First-principles data

Crystal  Space group  System  lab value  Theory  Remark  Result
Hf₃TiSe₅Te₃  P3m1  4 GPa  -  r2SCAN+rVV10  -  cell parameter a 3.697 Å; c lattice constant 24.36 Å; density 7.839 g cm⁻³; nearest-neighbor distance averaged over all atoms 2.681 Å; shortest Hf–X distance (X in the first shell) 2.643 Å; longest center-to-vertex distance in the Hf coordination polyhedron 2.821 Å
SrLaPt₂P₂  P3̄m1  -  -  r²SCAN  -  cell parameter a 4.172 Å; c lattice constant 8.603 Å; density 8.689 g cm⁻³; nearest-neighbor distance averaged over all atoms 2.680 Å
AgH₄MoNO₄  I4̄  -  -  HSE06+D3  doubtful: two programs disagree under rVV10  cell parameter a 7.083 Å
chalcopyrite CuGaS₂  -  -  a = 5.36, c = 10.49 Å (tetragonal), density = 4.29 g/cm³ (chalcopyrite)  HSE  -  cell parameter a 5.365 Å; c lattice constant 10.53 Å; density 4.324 g cm⁻³; nearest-neighbor distance averaged over all atoms 2.301 Å; shortest S–X distance (X in the first shell) 2.293 Å
Ag₂AsS₃  Imm2  -1.5% equibiaxial strain in (100)  -  GGA-PBEsol  -  cell parameter a 4.439 Å; unit-cell parameter b 11.26 Å; c lattice constant 5.056 Å; density 5.082 g cm⁻³; nearest-neighbor distance averaged over all atoms 2.335 Å; shortest As–X distance (X in the first shell) 2.227 Å
alpha-BeSO₄  -  4.5 GPa  BeSO4 (I-4) at ambient pressure: a = 4.49, c = 6.9 Å (diffraction); BeSO4 (α, tetragonal, I-4) at ambient pressure: density = 2.44 g/cm³  GGA-PBEsol  -  cell parameter a 4.262 Å; c lattice constant 6.922 Å; density 2.776 g cm⁻³; nearest-neighbor distance averaged over all atoms 1.501 Å; shortest O–X distance (X in the first shell) 1.479 Å; longest center-to-vertex distance in the O coordination polyhedron 1.608 Å
SrGaN  P4/nmm  -  -  r²SCAN  -  cell parameter a 3.806 Å; c lattice constant 7.743 Å; density 5.074 g cm⁻³; nearest-neighbor distance averaged over all atoms 2.099 Å; shortest N–X distance (X in the first shell) 1.840 Å; longest center-to-vertex distance in the N coordination polyhedron 1.840 Å
MgCd₃S₂Se₂  R3m  -1% equibiaxial strain in (0001)  -  HSE  -  cell parameter a 3.860 Å; c lattice constant 38.55 Å; density 5.845 g cm⁻³; nearest-neighbor distance averaged over all atoms 2.724 Å; shortest S–X distance (X in the first shell) 2.645 Å; longest center-to-vertex distance in the S coordination polyhedron 2.746 Å
NaAgHgSiSeTe₃  P1  -  -  GGA-PBEsol  -  cell parameter a 5.937 Å; unit-cell parameter b 6.111 Å; c lattice constant 7.357 Å; density 5.832 g cm⁻³; nearest-neighbor distance averaged over all atoms 2.541 Å
In₂GaAlN₄  P4̄2m  -2% equibiaxial strain in (001)  -  r²SCAN  -  cell parameter a 4.597 Å; c lattice constant 4.870 Å; density 6.169 g cm⁻³; nearest-neighbor distance averaged over all atoms 1.968 Å; shortest Al–X distance (X in the first shell) 1.901 Å; longest center-to-vertex distance in the Al coordination polyhedron 1.901 Å
Be₄SeTe₃  P4̄m2  -  -  r²SCAN  -  cell parameter a 3.925 Å; c lattice constant 11.05 Å; density 4.854 g cm⁻³; nearest-neighbor distance averaged over all atoms 2.385 Å; shortest Te–X distance (X in the first shell) 2.430 Å; longest center-to-vertex distance in the Te coordination polyhedron 2.434 Å
ZnRh₂O₄ spinel  -  -  a = 8.54 Å (spinel)  r²SCAN  -  cell parameter a 8.521 Å; density 7.198 g cm⁻³; nearest-neighbor distance averaged over all atoms 2.007 Å
K2NiF4-type Ca₂SiO₄  -  +1.6% uniaxial strain parallel to [110]  unstrained Ca2SiO4 (I4/mmm): a = 3.564, c = 11.66 Å (powder); unstrained Ca2SiO4 (phase not stated): density = 2.97 g/cm³ (293 K, approximate)  r²SCAN  -  cell parameter a 3.595 Å; c lattice constant 11.57 Å; density 3.824 g cm⁻³; nearest-neighbor distance averaged over all atoms 1.942 Å; shortest O–X distance (X in the first shell) 1.796 Å; longest center-to-vertex distance in the O coordination polyhedron 1.798 Å
Al₆P₅As  P4̄m2  -1.6% uniaxial strain parallel to [001]  -  r²SCAN  -  cell parameter a 3.916 Å; c lattice constant 16.24 Å; density 2.612 g cm⁻³; nearest-neighbor distance averaged over all atoms 2.375 Å; shortest As–X distance (X in the first shell) 2.426 Å; longest center-to-vertex distance in the As coordination polyhedron 2.426 Å
alpha-ZnP₂  P4₃2₁2  -1.5% uniaxial strain parallel to [001]  unstrained ZnP2 (tetragonal, P41212): a = 5.07, c = 18.65 Å, density = 3.51 g/cm³  r²SCAN  -  cell parameter a 5.080 Å; c lattice constant 18.16 Å; density 3.610 g cm⁻³; nearest-neighbor distance averaged over all atoms 2.225 Å; shortest Zn–X distance (X in the first shell) 2.335 Å; longest center-to-vertex distance in the Zn coordination polyhedron 2.391 Å
ZnAlAsSe  R3m  -  -  r²SCAN  -  cell parameter a 4.009 Å; c lattice constant 19.62 Å; density 4.492 g cm⁻³; nearest-neighbor distance averaged over all atoms 2.431 Å; shortest Zn–X distance (X in the first shell) 2.423 Å; longest center-to-vertex distance in the Zn coordination polyhedron 2.486 Å
ZrAl₇  Fm3̄m  -  -  r²SCAN  -  cell parameter a 8.137 Å; density 3.454 g cm⁻³; nearest-neighbor distance averaged over all atoms 2.877 Å
CdZn3S3Se  R3m  -  -  HSE  -  cell parameter a 3.957 Å; c lattice constant 39.10 Å; density 4.545 g cm⁻³; nearest-neighbor distance averaged over all atoms 2.389 Å; shortest Se–X distance (X in the first shell) 2.446 Å; longest center-to-vertex distance in the Se coordination polyhedron 2.469 Å
brownmillerite Sr₂In₂O₅  Ima2  +1% uniaxial strain parallel to [001]  Sr2In2O5 (Ima2): a = 15.84, b = 6.049, c = 5.81 Å (diffraction, on the paper's own axes)  r²SCAN  -  cell parameter a 15.80 Å; unit-cell parameter b 6.054 Å; c lattice constant 5.895 Å; density 5.710 g cm⁻³; nearest-neighbor distance averaged over all atoms 2.166 Å; shortest In–X distance (X in the first shell) 2.026 Å
FrCsAt2  P4/mmm  -  -  r²SCAN  -  cell parameter a 6.731 Å; c lattice constant 4.760 Å; density 5.974 g cm⁻³; nearest-neighbor distance averaged over all atoms 4.122 Å; shortest At–X distance (X in the first shell) 4.122 Å; longest center-to-vertex distance in the At coordination polyhedron 4.122 Å
CdSe  R3m  -  CdSe (P63mc): density = 5.74 g/cm³ (300 K)  r²SCAN  -  cell parameter a 4.339 Å; c lattice constant 31.86 Å; density 5.506 g cm⁻³; nearest-neighbor distance averaged over all atoms 2.656 Å
Mg₂Sc₂Au₂AgZn  P4̄m2  -  -  r²SCAN  -  cell parameter a 4.679 Å; c lattice constant 6.652 Å; density 8.048 g cm⁻³; nearest-neighbor distance averaged over all atoms 2.862 Å
Sr2HgGe  Fm-3m  -  -  r²SCAN  -  cell parameter a 7.806 Å; density 6.262 g cm⁻³; nearest-neighbor distance averaged over all atoms 3.380 Å
SrPbHf2O6  Imm2  -1% uniaxial strain along [001]  -  r²SCAN  -  cell parameter a 5.828 Å; unit-cell parameter b 8.164 Å; c lattice constant 5.781 Å; density 9.029 g cm⁻³; nearest-neighbor distance averaged over all atoms 2.171 Å; shortest Pb–X distance (X in the first shell) 2.606 Å
CoSn₂  I4/mcm  -  a = 6.361, c = 5.45 Å (tetragonal)  r²SCAN  -  cell parameter a 6.311 Å; c lattice constant 5.427 Å; density 9.107 g cm⁻³; nearest-neighbor distance averaged over all atoms 2.714 Å; average distance from Sn to its 15 nearest neighbors 3.138 Å
Ru₂Al₃  I4/mmm  -1.5% equibiaxial strain in (110)  -  r²SCAN  -  cell parameter a 3.069 Å; c lattice constant 14.05 Å; density 7.104 g cm⁻³; nearest-neighbor distance averaged over all atoms 2.506 Å; shortest Ru–X distance (X in the first shell) 2.479 Å; longest center-to-vertex distance in the Ru coordination polyhedron 3.069 Å
CdZn₃W₄O₁₆  P2  -  -  GGA-PBEsol  -  cell parameter a 6.800 Å; unit-cell parameter b 5.775 Å; c lattice constant 6.913 Å; density 7.958 g cm⁻³; nearest-neighbor distance averaged over all atoms 1.878 Å; angle β between the conventional lattice vectors a and c 92.48 deg
macedonite (PbTiO₃)  -  -  a = 3.9, c = 4.14 Å (tetragonal perovskite (E2_1)), density = 7.9 g/cm³ (single crystal)  r²SCAN  -  cell parameter a 3.868 Å; c lattice constant 4.355 Å; density 7.722 g cm⁻³; nearest-neighbor distance averaged over all atoms 1.995 Å; shortest O–X distance (X in the first shell) 1.761 Å; longest center-to-vertex distance in the O coordination polyhedron 1.977 Å
CdZn₃Se₃Te  P3m1  +0.75% uniaxial strain parallel to [112̄0]  -  r²SCAN  -  cell parameter a 4.135 Å; c lattice constant 13.79 Å; density 5.443 g cm⁻³; nearest-neighbor distance averaged over all atoms 2.514 Å; shortest Cd–X distance (X in the first shell) 2.629 Å; longest center-to-vertex distance in the Cd coordination polyhedron 2.743 Å
Mg₆TiO₈  Fm3̄m  -  -  r²SCAN  -  cell parameter a 8.427 Å; density 3.570 g cm⁻³; nearest-neighbor distance averaged over all atoms 2.035 Å
TaW₂Mo  F4̄3m  -  -  GGA-PBEsol  -  cell parameter a 6.350 Å; density 16.72 g cm⁻³; nearest-neighbor distance averaged over all atoms 2.750 Å
WPtCd  P4/nmm  -  -  r²SCAN  -  cell parameter a 2.800 Å; c lattice constant 12.92 Å; density 16.11 g cm⁻³; nearest-neighbor distance averaged over all atoms 2.752 Å; shortest Cd–X distance (X in the first shell) 2.800 Å; longest center-to-vertex distance in the Cd coordination polyhedron 3.270 Å